Computed values

MACE-MPA-0 (machine-learned potential) predicts that NbVGa$_6$ [C2/m] has a ΔE$_f$ of -0.2 eV/atom. r2SCAN gives Li$_2$TaVO$_6$ [R3] (remark: doubtful: it includes the strain energy of another functional's geometry) a ΔE$_f$ of -2.7 eV/atom. PBE predicts that NiPt [P-3m1] (remark: doubtful: it includes the strain energy of another functional's geometry) has a ΔE$_f$ of 0.1 eV/atom. In the lab, NiPt (P4/mmm) shows a formation enthalpy of -19 kJ/mol (298 K, calorimetry). PBEsol predicts that Mg3Hg3Se2Te4 [P3m1] has a ΔE$_f$ of -0.6 eV/atom. PBE gives Al$_4$Ga$_4$Sb$_5$As$_3$ [P3m1] a ΔE$_f$ of -0.2 eV/atom. PBE predicts that MgMnS$_2$ [P-4m2] has a ΔE$_f$ of -1.0 eV/atom. LDA predicts that TaMoS$_4$ [P-6m2] (remark: doubtful: it includes the strain energy of another functional's geometry) has a ΔE$_f$ of -1.2 eV/atom. PBEsol predicts that Ag6CS [P-6m2] has a ΔE$_f$ of 0.7 eV/atom.